## O3-type CoNaO2, -3% axial strain in the [0001] direction
LDA results
volume: 8.8 Å³/atom

## B2 FeRh
optB88-vdW results
remark: without LO-TO splitting
top optical phonon: 176 cm-1

## KLiO6Ta2 (R3), P = 9 GPa
HSE06@PBE results
theoretical band gap: 4.82 eV

## CrK3NiO4 (Cmcm)
PBE+U results
energy of formation: -1.54 eV/atom

## YVAs2 (P4/mmm), +1.5% biaxial strain in the (001) plane
LDA results
net moment: 0.00 μB/atom

## RuSiV (F-43m)
r2SCAN results
volume: 15.4 Å³/atom

## alpha-quartz SiO2 (P3221), at 3 GPa
PBE results
remark: without LO-TO splitting
top optical phonon: 1119 cm-1
experiment: SiO2 (P3221) at ambient pressure: highest zone-centre phonon 1157 cm⁻¹ (1.5 K, infrared reflectivity fit)

## O7Sb2Sn2 (Fd-3m)
MACE-MPA-0 (machine-learned potential) results
remark: without LO-TO splitting
top optical phonon: 693 cm-1

## Co4MoTi (F-43m), +1.5% strain along the [111] axis, no transverse cell relaxation
PBEsol results
density of states within about 0.2 eV of the Fermi level: 1.777 states/eV per atom
energy relative to the unstrained cell: 3.237 meV/atom
uniaxial stress, positive in tension: 6.546 GPa

## AuNa2P (Cmcm)
PET-OMAD-S (machine-learned potential) results
energy of formation: -0.45 eV/atom

## AgAlCoIr (F-43m)
WC results
energy of formation: 0.03 eV/atom

## InN6Sc5 (Cmmm), +1.5% (100) biaxial strain, out-of-plane dimension fixed
PBE results
mean electron mass: 0.28 m_e